crystal & symmetry & case & experiment & theory & remark & calculated E$_{g}$^dir [eV] \\
\hline
hexagonal cadmium sulfide & P6$_{3}$mc & (10-10) plane strained biaxially by +1% & unstrained CdS (sphalerite, F-43m): band gap 2.42 eV (298 K) & PBE & - & 0.999 \\
monoclinic CuAsBr$_{2}$I$_{2}$ & P2/m & pressurized to 1.5 GPa & - & HSE06 & - & 0.695 \\
orthorhombic Ga$_{3}$AlP$_{4}$ & Amm2 & (001) plane strained biaxially by +2% & - & PBEsol+D3 & - & 1.346 \\
cubic perovskite AlBiO$_{3}$ & - & pressurized to 2.5 GPa & - & HSE06+D3(BJ) & - & 2.954 \\
α-quartz silica & P3$_{2}$21 & ε_[0001] = -1%, uniaxial & unstrained SiO2 (P42/mnm): optical gap 8.75 eV (single crystal, 290 K, optical absorption threshold) & AM05 & - & 6.045 \\
zincblende tin carbide & - & - & - & PBEsol & - & 0.811 \\
tetragonal Ba$_{6}$SiGeO$_{10}$ & I-42m & (110) plane strained biaxially by +1% & - & HSE06@PBE & - & 4.870 \\
Nb2O5 & Pmmn & - & Nb2O5 (orthorhombic, Pbam): band gap 3.5 eV & HSE06+D3(BJ) & - & 4.506 \\
rhombohedral InGaN$_{2}$ & R-3m & pressurized to 16 GPa & In0.5Ga0.5N (alloy, wurtzite, P63mc): band gap 1.75 eV (film, 295 K, optical absorption) & PBE+D4 & - & 1.050 \\
YSc2InN4 & I-4m2 & - & - & LDA & - & 0.614 \\
monoclinic Sn$_{3}$GeO$_{8}$ & P2 & ε_[010] = -1%, uniaxial & - & PBEsol & - & 1.292 \\
trigonal PbSiC$_{2}$ & P3m1 & - & - & PBE & - & 0.252 \\
wurtzite gallium nitride & P6$_{3}$mc & under +4.5% shear between [1-100] and [0001] & unstrained GaN (P63mc): band gap 3.4 eV (bulk) & HSE06@PBE & - & 3.079 \\
monoclinic La$_{2}$Cl$_{3}$Br$_{3}$ & Pm & under +5.4% shear between [010] and [001] & - & GW (G0W0@PBE) & doubtful & 7.637 \\
Sb$_{2}$Se$_{2}$Te & - & 2D slab, -0.8% in-plane biaxial strain & - & HSE06@PBE & - & 1.241 \\
rhombohedral GaAlSe$_{3}$ & R-3c & - & - & r2SCAN & - & 0.397 \\
rhombohedral IGZO & R3m & ε_[0001] = -1.5%, uniaxial & unstrained InGaZnO4 (R-3m): band gap 3.5 eV (single crystal) & PBEsol & - & 1.198 \\
LuTaO4 & P-4m2 & at 5 GPa & - & PBEsol & - & 2.632 \\
MoSSe & - & sheet & - & revPBE & - & 1.699 \\
3R-MoS2 & R3m & - & - & GW (G0W0@PBE) & - & 2.209 \\
orthorhombic Mo$_{3}$WTe$_{8}$ & Imm2 & (010) in-plane biaxial strain of +2%, no out-of-plane cell relaxation & - & r2SCAN+rVV10 & - & 0.881 \\
scheelite strontium tungstate & - & pressurized to 10 GPa & - & HSE06@PBE & - & 6.338 \\
hexagonal TiSiC$_{2}$ & P6$_{3}$mc & (0001) plane strained biaxially by -1% & - & HSE06 & - & 1.726 \\
monoclinic zirconium molybdate & C2/c & (010) plane strained biaxially by +1.5% & - & PBE & - & 2.865 \\